First-principles data

We ran MACE-MPA-0 (machine-learned potential) on Hg<sub>2</sub>CdS<sub>3</sub> [Imm2] and found that its cell volume per atom is 27 Å³/atom. We ran TM on Ta substituting for Nb in Nb3Ru [Pm-3n] (1 in 24) and found that its average DOS within approximately ±0.4 eV of the Fermi level is 0.745 states/eV per atom. We ran HSE on Al substituting for In (site 2 of 3) in In3B3P5As [P3m1] (1 in 9) (remark: doubtful: it includes the strain energy of another functional's geometry) and found that its substitution energy E<sub>sub</sub> is -1.5 eV. When As incorporated on the Pd sublattice (AsPd) in L12 Pd<sub>3</sub>Ti [Pm-3m] (1 out of 24) is calculated with WC, the average DOS within approximately ±0.4 eV of the Fermi level is 0.923 states/eV per atom. We ran N12 on the RhGeTe(100) surface [Pbca] (film thickness 9.5 Å) and found that its IP is 4.5 eV. We ran HSE on CaYCu2Ga4 [Amm2] and found that its average DOS within approximately ±0.2 eV of the Fermi level is 0.224 states/eV per atom. When the Sc<sub>2</sub>Ti<sub>2</sub>CBi<sub>2</sub>(001) surface [I4/mmm] (film thickness 7.4 Å) is calculated with PBEsol+DMFT, the largest paramagnetic-state d-shell local moment at long times is 0.337 Bohr magnetons, the largest instantaneous d-shell magnetic moment is 1.645 Bohr magnetons and the quasi-particle mass in units of the bare band mass is 1.219. When the double perovskite ZrLa<sub>2</sub>MgO<sub>6</sub>(010) surface (film thickness 5.8 Å) is calculated with r2SCAN+D3(BJ), the IP is 5.4 eV. When the (010) surface of V5Ir [Cmmm] (6.2 Å film) is calculated with r2SCAN+SOC, the surface energy γ is 3.4 J m⁻². When Sn<sub>2</sub>CdPd<sub>3</sub>Gd<sub>3</sub> [Amm2] is calculated with HSE, the magnetic moment is 2.5 Bohr magnetons per atom. When Ir<sub>5</sub>Hf<sub>3</sub> [Pbam] is calculated with LDA (remark: doubtful: it includes the strain energy of another functional's geometry), the enthalpy of formation is -0.9 eV per atom. When CsAsH [C2/m] is calculated with r²SCAN, the orientationally averaged effective hole mass (harmonic average) is 0.587 mₑ. When Ir incorporated on the vanadium sublattice (Ir<sub>V</sub>) in orthorhombic divanadium pentoxide [Pmmn] (1 out of 8) is calculated with r²SCAN, the substitution energy E<sub>sub</sub> is 7.0 eV. We ran r²SCAN on Cu<sub>2</sub>SiSe<sub>3</sub> [Cmc2<sub>1</sub>] and found that its electron band mass is 0.14 mₑ. We ran MACE-MPA-0 (machine-learned potential) on the (100) surface of TaNbC2 [P4/nmm] (9.4 Å film) and found that its surface energy γ is 2.6 J m⁻². We ran HSE on a neutral missing Cu atom (VCu) in Cu<sub>2</sub>PdSc<sub>8</sub> [C2/m] (33-atom host supercell, chemical potentials taken from the elemental phases) (remark: doubtful: it includes the strain energy of another functional's geometry) and found that its E<sub>f</sub> is 1.3 eV. We ran WC on Zn substituting for Al in Nb2Al [I4/mcm] (1 in 16) and found that its average DOS within approximately ±0.4 eV of the Fermi level is 0.725 states/eV per atom. As measured, undoped YNbO4 (monoclinic fergusonite, C2/c) has a band gap of 4.55 eV (powder, UV-vis diffuse reflectance). We ran GW (G0W0 from PBEsol) on Ir incorporated on the Nb sublattice (IrNb) in tetragonal yttrium orthoniobate (1 out of 8) and found that its theoretical largest gap near E<sub>F</sub> is 2.628 eV and its theoretical energy gap between occupied and unoccupied states is 2.628 eV. We ran GGA-PBEsol on the (001) surface of NaHg [Cmcm] (10.3 Å film) and found that its average nearest-neighbor distance ⟨d<sub>NN</sub>⟩ is 3.083 angstrom, its height difference between the highest and lowest nuclei in the film is 8.578 angstrom and its minimum interatomic distance is 2.992 angstrom. We ran GGA-PBEsol on Ag incorporated on the Ir sublattice (AgIr) (site 2 of 4) in InIr<sub>8</sub>La<sub>3</sub> [Cm] (1 out of 24) and found that its average DOS within approximately ±0.4 eV of the Fermi level is 0.859 states/eV per atom. We ran HSE12s on the Ag<sub>2</sub>PtMg<sub>6</sub>(10-11) surface [P-3m1] (film thickness 14.7 Å) (remark: doubtful: it includes the strain energy of another functional's geometry) and found that its surface energy γ is 0.8 J m⁻². We ran r2SCAN+D3(BJ) on B2 AlIr [Pm-3m] (remark: doubtful) and found that its average DOS within approximately ±0.4 eV of the Fermi level is 0.270 states/eV per atom. We ran PET-OMAD-S (machine-learned potential) on the neutral H interstitial (H<sub>i</sub>) in ZrAgYS<sub>4</sub> [Imma] (28-atom host supercell, chemical potentials taken from the elemental phases) and found that its E<sub>f</sub> is 0.6 eV. When the CuAg<sub>3</sub>Co<sub>2</sub>(11-20) surface [P3m1] (film thickness 4.0 Å) is calculated with r²SCAN, the average DOS within approximately ±0.2 eV of the Fermi level is 0.404 states/eV per atom, the degree of spin polarisation around E<sub>F</sub> is -43.18 % and the maximum local spin moment is 2.087 Bohr magnetons.